Calculations on ZnNi$_{2}$Co$_{2}$ (space group I4/mmm) with PBEsol yield a volume of 10.8 Å³/atom.
With r²SCAN+rVV10, we obtain for InSc$_{2}$Cl$_{5}$F$_{2}$ (space group C2/m) a volume of 23.4 Å³/atom.
With r²SCAN+U, we obtain for Fe$_{3}$Na$_{4}$SbO$_{8}$ (space group P4$_{3}$2$_{1}$2) a volume of 11.1 Å³/atom.
With r2SCAN, we obtain for Al7C3N3 (space group P63mc) a volume of 11.1 Å³/atom. Experiment gives Al7C3N3 (P63mc) a volume of 10.99 Å³/atom (diffraction).
With r2SCAN, we obtain for CdPdLi$_{4}$Ge$_{2}$ (space group R3m) a volume of 15.0 Å³/atom.
With HSE06, we obtain for Lu2Be2O5 (space group C2/c) a volume of 9.9 Å³/atom.
With rev-vdW-DF2, we obtain for LiGeCl$_{3}$ (space group P6$_{3}$) a volume of 23.2 Å³/atom.
Calculations on HfCs$_{2}$Te$_{3}$ (space group Cmcm) with r2SCAN yield a volume of 45.6 Å³/atom.
Calculations on Pb$_{2}$CsBrF$_{4}$ (space group P-3m1) with HSE06 yield a volume of 24.4 Å³/atom.
Calculations on MoSBr (space group F-43m) with r²SCAN+rVV10 yield a volume of 20.6 Å³/atom.
With PBE, we obtain for MnCo$_{2}$S$_{4}$ (space group Imma) a volume of 15.2 Å³/atom.
With r²SCAN+rVV10, we obtain for TlAlF4 (space group P4/mmm) a volume of 13.7 Å³/atom. As measured, it has a volume of 14.36 Å³/atom (diffraction).
With r2SCAN, we obtain for Ti$_{3}$Mg$_{2}$N$_{5}$ (space group I4$_{1}$/a) a volume of 9.7 Å³/atom.
With r2SCAN, we obtain for Pb$_{2}$KCsF$_{6}$ (space group Fm-3m) a volume of 22.2 Å³/atom.
Calculations on MnFeScTe3 (space group P-6c2) with r2SCAN yield a volume of 24.3 Å³/atom.
Calculations on CsFeW2O8 (space group P-3m1) with r²SCAN+U yield a volume of 19.2 Å³/atom.
Calculations on CaPtF6 (space group R-3) with r2SCAN yield a volume of 14.6 Å³/atom. Measurements on it find a volume of 14.64 Å³/atom (diffraction).
With HSE06, we obtain for α-NaS a volume of 22.6 Å³/atom. Experimentally, NaS (R-3m) has a volume of 26.23 Å³/atom (diffraction).
Calculations on BeFe$_{4}$P (space group P-3m1) with r2SCAN yield a volume of 10.5 Å³/atom.
With r²SCAN+U, we obtain for TiFe$_{3}$NaO$_{7}$ (space group C2) a volume of 13.2 Å³/atom.
With r2SCAN, we obtain for zincblende CdS a volume of 25.4 Å³/atom. In the lab, it shows a volume of 24.81 Å³/atom (diffraction).
Calculations on Li2Sr2MnO4F3 (space group P-421m) with r²SCAN+U yield a volume of 13.4 Å³/atom.
With PBE, we obtain for Fe2ScO6 (space group P-31m) a volume of 10.2 Å³/atom.
Calculations on Ba3Fe2O5Br2 (space group I213) with r²SCAN+rVV10 yield a volume of 21.1 Å³/atom. As measured, it has a volume of 20.86 Å³/atom (diffraction).